Simulation summary

According to HSE12s, a (010) slab of Zr$_2$Ru$_3$PdSi$_3$ (space group Amm2) (21.7 Å thick film) has a computed electronic band gap of 0.00 eV.

At the HSE06 level, a (10-10) slab of Al (space group R-3m) (10.7 Å thick film) shows a computed electronic band gap of 0.00 eV. When bulk Al (phase not stated) is measured, the band gap is 0 eV (a metal, no gap).

According to HSE06, a (110) slab of Ca$_3$Pd$_2$Au (space group P4/mmm) (4.9 Å thick film) has a computed electronic band gap of 0.00 eV.

According to HSE12s, a (10-10) slab of Hf$_2$Zr$_7$ (space group P-62m) (7.5 Å thick film) has a computed electronic band gap of 0.00 eV.

According to B3LYP, CaSnO$_3$ (space group Cmcm) has a computed electronic band gap of 4.38 eV. Measurements on CaSnO3 (Pnma) find an optical gap of 4.44 eV (at an unstated temperature).

According to MS-PBEl, PdCoGe (space group P4/nmm) has a computed electronic band gap of 0.00 eV.

At the mBEEF level, a sheet of ZrTiS2Se2 (space group P2/m) (2 layers) shows a computed electronic band gap of 0.21 eV.

According to HSE06, SrPb$_3$Cu$_2$O$_4$F$_4$ (space group Amm2) has a computed electronic band gap of 0.00 eV.

At the PBEsol level, the (001) surface of RuNiAl (space group Cmcm) (5.7 Å film) shows a computed electronic band gap of 0.00 eV.

At the r²SCAN+D3(BJ) level, the (110) surface of Ti2NbSn (space group Ama2) (10.7 Å film) shows a computed electronic band gap of 0.00 eV.

According to HSE06, AgCu$_8$ (space group C2/m) has a computed electronic band gap of 0.00 eV.

According to HSE12, a (001) slab of SmOF (space group Pnma) (3.4 Å thick film) has a computed electronic band gap of 5.38 eV.